| compound | symmetry | system | theory | result | experimental value |
|---|---|---|---|---|---|
| c-boron nitride | - | ε_biax = -0.5% in the (001) plane | GW (G0W0 from PBE) | computed direct gap E_g,dir 11.06 eV | BN (hexagonal layered, P63/mmc): smallest direct gap 6.36 eV (film, 300 K, photocurrent excitation spectroscopy) |
| Ni3Mg2P | R-3m | - | DFT (r2SCAN) | cell volume per atom 12.6 Å³/atom | - |
| AlTi2C MAX phase | - | ε_biax = -0.75% in the (0001) plane | DFT (PBEsol) | phonon-limited basal-plane resistivity at 300 K 8.347 μΩ cm; phonon contribution to the c-axis resistivity at 300 K 33.63 μΩ cm; electron-phonon coupling parameter 0.153; electronic mean free path ℓ at 300 K 15.98 nm | unstrained AlTi2C (P63/mmc): resistivity 39 μΩ cm (300 K), resistivity 23 μΩ cm (300 K) |
| rock-salt CaO | Fm-3m | - | DFT (PBE) | cell volume per atom 14.1 Å³/atom | volume 13.97 Å³/atom (293 K, diffraction) |
| D022 Ga3Nb | - | keeping the NbAl3 lattice | DFT (LDA) | density of states within about 0.2 eV of the Fermi energy 0.157 states/eV per atom; mean Fermi velocity ⟨v_F⟩ 3.458 10⁵ m/s | - |
| BaClI | P4/nmm | - | DFT (PBEsol) | theoretical density 4.878 g/cm³; mean nearest-neighbour distance 3.232 Å; lattice parameter a 4.913 Å; lattice parameter c 8.453 Å; avg. NN distance at the Cl site (4 neighbors) 3.076 Å | BaClI (Pnma): density 4.6 g/cm³ (Eu-doped) |
| wurtzite beryllium sulfide | - | - | DFT (PBE) | incompressibility 93 GPa | BeS (F-43m): bulk modulus 105 GPa |
| zinc selenide | - | ε_biax = -1% in the (001) plane | AM05 | cell volume per atom 23.0 Å³/atom | unstrained ZnSe (F-43m): volume 22.76 Å³/atom (diffraction) |